Simulation summary

Al4P2AsSb (Pmm2), +1.5% uniaxial strain along [001] | LDA | calculated electronic band gap: 0.37 eV
Lu2La2N3F3 (Pm) | SevenNet-l3i5+D3(BJ) (machine-learned potential) | formation energy: -2.64 eV atom⁻¹
PdIr3SiGe3 (Pm) | GGA-PBE | density of states within about 0.2 eV of the Fermi energy: 0.320 states/eV per atom
Mo2S3Se (C2/m) | PBE+D3(BJ) | volume: 17.9 Å3/atom
SbSe3 (P4/mmm), +1.8% shear strain between [001] and [100] | GGA-PBE (remark: doubtful) | average vF: 10.52 10⁵ m/s
MgTe (Fm-3m) | HSE06@PBE | calculated electronic band gap: 1.07 eV [measured: MgTe (phase not stated): band gap 3.6 eV]
silver tin silicide Ag2SnSi (Pmn2_1) | r²SCAN | crystal density: 7.523 g/cm^3 | nearest-neighbor distance averaged over all atoms: 2.678 Å | cell parameter a: 3.735 Å | lattice constant b: 6.427 Å | lattice parameter c: 6.667 Å | ⟨d⟩ from the Ag site to its 9 NNs: 2.865 Å
NaCl-type SnSe | CHGNet 0.3.0 (machine-learned potential) | bulk modulus B: 46 GPa [measured: SnSe (Pnma): bulk modulus 31 GPa (isothermal)]
SiO2 (P1), -1.2% biaxial strain in the (001) plane | GGA-PBEsol | cell parameter a: 4.879 Å | lattice constant b: 7.027 Å | lattice parameter c: 7.183 Å | crystal density: 1.952 g/cm^3 | nearest-neighbor distance averaged over all atoms: 1.620 Å | shortest bond length from Si to its first coordination sphere: 1.608 Å [measured: unstrained SiO2 (α-tridymite, triclinic (pseudo-orthorhombic), P1): density 2.281 g/cm³]
SnZrS3Se (P3m1), +1.5% biaxial strain in the (0001) plane | rev-vdW-DF2 | hole conductivity effective mass (directional harmonic mean): 0.329 m0
W2CrCN2 (Amm2), +1% uniaxial strain along [100] | r²SCAN | calculated electronic band gap: 0.00 eV
AlIn2P2As (Imm2), -1% uniaxial strain along [010] | GGA-PBEsol | electron band mass: 0.08 m0
Hf3Si5C8 (P-4) | r²SCAN | electron band mass: 0.50 m0
beta-Si3N4, started as P63 | GGA-PBEsol | calculated minimum direct band gap: 4.354 eV [measured: Si3N4 (c (cubic), Fd-3m): band gap 4.8 eV]
Al2AsSb (P3m1), -3% biaxial strain in the (0001) plane, other dimensions held | PET-OMat-S (machine-learned potential) | strain-induced change in total energy: 22.40 meV per atom | avg. in-plane stress (+ = tension): -4.752 GPa
zirconium titanium oxide ZrTiO4 (I-4m2) | GGA-PBEsol | volume: 12.7 Å3/atom
cubic perovskite SnPbO3 | PET-OMat-S (machine-learned potential) | isotropic aggregate VP: 5.316 km/s | transverse sound velocity vt of the polycrystalline aggregate: 2.993 km/s | Debye temperature from elastic constants: 410.7 K
Co2RuSi (Fm-3m) | PET-OMat-S (machine-learned potential) | wavenumber of the lowest-lying optical phonon at the Brillouin zone centre (negative if imaginary): 163.1 cm^-1
potassium zinc sulfide K6ZnS4 (P6_3mc), +1.5% uniaxial strain along [11-20], other dimensions held | GGA-PBEsol | electron band mass: 0.34 m0
Fe-Co-Pt compound Fe3Co2Pt (P2/m), -0.75% biaxial strain in the (001) plane | GGA-PBE | total magnetic moment per atom: 1.97 μ_B/atom
Pb2CdSeTe2 (P3m1), at 3 GPa | GGA-PBE | VRH shear modulus G: 22.09 GPa | polycrystalline Young's modulus (Hill): 58.73 GPa | elastic tensor component C11: 84.11 GPa | elastic tensor component C12: 41.79 GPa | elastic tensor component C13: 47.27 GPa | elastic tensor component C33: 75.66 GPa
platinum palladium germanide PtPdGe2 (Pmn2_1) | PET-OMat-S (machine-learned potential) | volume: 16.8 Å3/atom
rhenium boride Re3B (Cmcm), -0.75% biaxial strain in the (001) plane | r²SCAN | cell parameter a: 2.879 Å | lattice constant b: 9.282 Å | lattice parameter c: 7.341 Å | crystal density: 19.28 g/cm^3 | nearest-neighbor distance averaged over all atoms: 2.219 Å | shortest bond length from Re to its first coordination sphere: 2.205 Å [measured: Re3B (Cmcm): a = 2.89, b = 9.313, c = 7.258 Å (diffraction, on the paper's own axes); unstrained Re3B (orthorhombic, Cmcm): density 19.36 g/cm³ (theoretical density)]
Tl2ClI, 2D slab, +6% biaxial strain in its plane | rSCAN (remark: doubtful) | electron affinity (EA): 2.84 eV
Bi2Cd3S2Cl8 (C2/m) | PBE+D3 | hole conductivity effective mass (directional harmonic mean): 1.809 m0 | VRH shear modulus G: 11.19 GPa | polycrystalline Young's modulus (Hill): 29.72 GPa | νH: 0.328 | isotropic aggregate VP: 3.099 km/s
inverse spinel MgGa2O4 (Imma) | GGA-PBE | calculated minimum direct band gap: 2.460 eV
iron gold oxide Fe3Au3O8 (R32), -2% biaxial strain in the (0001) plane | GGA-PBEsol | density of states within about 0.4 eV of the Fermi energy: 0.585 states/eV per atom | spin polarization near EF: -56.85 % | maximum atom-resolved spin moment: 2.405 Bohr magnetons
LuTaO4 (P-4m2), at 5 GPa | HSE06@PBE | calculated electronic band gap: 4.51 eV
CsKHCl (P4mm), +2.4% uniaxial strain along [001], other dimensions held | LDA | electron band mass: 0.82 m0
CdPbSSe (P6_3mc) | GLLB-SC | calculated minimum direct band gap: 2.286 eV
hafnium zirconium titanium oxide Hf2ZrTiO8 (C222), +1.5% biaxial strain in the (001) plane | GGA-PBEsol (remark: without LO-TO splitting) | highest-frequency Γ mode without LO–TO splitting: 814 cm^-1
ZnGeN2 (P-6m2) | rev-vdW-DF2 | formation energy: 0.63 eV atom⁻¹